Computed values

ZrCo3BeB (space group P6/mmm)
functional: r2SCAN
modulus of rigidity (G): 117 GPa
elastic modulus (E): 291 GPa

intermetallic Y3Pt (space group Pnma)
functional: r2SCAN
E_form: -0.76 eV/atom

cobalt fluoride (Co3F7) (space group P-1)
functional: r²SCAN+U
E_form: -2.21 eV/atom

lanthanum actinium sulfide (LaAcS3) (space group Pnma)
functional: r²SCAN+rVV10
decomposition energy for release of solid S: 2.90 eV per S atom
weight loss as sulfur in the first decomposition step: 3.5 %

V2(BO3)(CO3) (space group R32)
functional: PBE
crystallographic density D_x: 3.84 g/cm³
E_compound − E_competing phases: 204 meV atom⁻¹
cohesive energy (E_coh): 6.28 eV/atom
total DOS at the Fermi energy: 0.41 per eV per atom

copper tantalum sulfide (Cu2Ta3S6) (space group Cm)
functional: PBE
cell volume per atom: 17.7 Å3/atom

thallium mercury iodide (Tl2HgI4) (space group P21)
functional: r2SCAN
E_form: -0.59 eV/atom

titanium vanadium fluoride (TiVF6) (space group Fm-3m)
functional: PBE
computed min. direct gap: 0.40 eV

NaMn3O6 (space group Cmcm)
functional: r²SCAN+rVV10
magnetization M: 0.00 Bohr magnetons per atom

potassium lithium aluminum antimonide (K2LiAlSb2) (space group P-4m2)
functional: PBE
crystallographic density D_x: 3.30 g/cm³
cohesive energy (E_coh): 2.53 eV/atom

intermetallic La2AgAl (space group P4/mmm)
functional: r2SCAN
magnetization M: 0.00 Bohr magnetons per atom

lithium gold antimonide (Li2AuSb) (space group F-43m)
functional: r²SCAN+rVV10
cell volume per atom: 17.4 Å3/atom
experimental value: volume 16.71 Å³/atom (diffraction)